V₂MoO₆ (P3̄1m) (+3.6% (0001) biaxial strain, out-of-plane dimension fixed) was studied in PBEsol, where its net magnetic moment μ equals 0.44 μ_B/atom. Within r2SCAN, Fe₂Pt (P3̄m1) (external pressure of 5 GPa) is found to have a net magnetic moment μ of 2.19 μ_B/atom. Within PBEsol+U, Sr2CrTaO6 (P4/mcc) (remark: not the ground state) is found to have a net magnetic moment μ of 0.30 μ_B/atom. VSn₂PtS₈ (P2/m) was studied in HSE06 (remark: doubtful: the run may have ended in a false, metastable or unconverged electronic or spin state), where its net magnetic moment μ equals 0.08 μ_B/atom. Within r2SCAN, Hf₂VAl (P4/mmm) is found to have a net magnetic moment μ of 0.46 μ_B/atom. YCr₂Ga₂ (I4/mmm) was studied in MS1, where its net magnetic moment μ equals 0.00 μ_B/atom. TiCoIrCu (P4₂22) was studied in r2SCAN, where its net magnetic moment μ equals 0.28 μ_B/atom. Within PBEsol, CoAu₇ (I4/mmm) (in the CoPd₇ lattice) is found to have a net magnetic moment μ of 0.17 μ_B/atom. TiTaO4 (Cmc21) was studied in optPBE-vdW, where its net magnetic moment μ equals 0.17 μ_B/atom. Within LDA, CoNi₃Al₂ (P4mm) is found to have a net magnetic moment μ of 0.01 μ_B/atom. CdMnSn (P4/nmm) was studied in r2SCAN (remark: not the ground state), where its net magnetic moment μ equals 0.00 μ_B/atom. YMn₃Al₃GaO₁₂ (R3̄) (FM configuration) was studied in PBEsol, where its net magnetic moment μ equals 0.60 μ_B/atom. CrS (P63/mmc) was studied in MS-PBEl (remark: not the ground state), where its net magnetic moment μ equals 1.97 μ_B/atom. Within r2SCAN, CrWPt₆ (P6̄m2) (remark: doubtful: two programs disagree under PBEsol) is found to have a net magnetic moment μ of 0.41 μ_B/atom. Within HISS, HfTiAu₂ (C2/m) (uniaxial strain ε = +3.6% along [100]) is found to have a net magnetic moment μ of 0.41 μ_B/atom. Hf₅NbCo₄ (P4/mmm) was studied in HSE06, where its net magnetic moment μ equals 0.40 μ_B/atom. Within r2SCAN, L12 CoPt₃ (FM configuration) is found to have a net magnetic moment μ of 0.75 μ_B/atom. As measured, Co0.25Pt0.75 (Pm-3m) has a saturation moment per atom of 0.61 μB. Co₃Pd (P6̄m2) (magnetic ordering: ferromagnetic) was studied in HSE06, where its net magnetic moment μ equals 1.45 μ_B/atom. Within HSE06, ScMnBr5 (C2/c) is found to have a net magnetic moment μ of 0.71 μ_B/atom. Within PBEsol, Co4Mn3Fe (Im-3m) is found to have a net magnetic moment μ of 2.11 μ_B/atom. CoPt₅Zn₄ (P4/mmm) (+1% (001) biaxial strain, out-of-plane dimension fixed) was studied in PBEsol, where its net magnetic moment μ equals 0.24 μ_B/atom. Sr₃LaRuZnO₈ (Amm2) (+1.6% (100) biaxial strain, out-of-plane dimension fixed) was studied in r2SCAN, where its net magnetic moment μ equals 0.21 μ_B/atom. Within mBEEF, TiMn₂S₆ (P3̄m1) is found to have a net magnetic moment μ of 0.66 μ_B/atom. Within WC, VPt (Pm3̄m) is found to have a net magnetic moment μ of 0.95 μ_B/atom.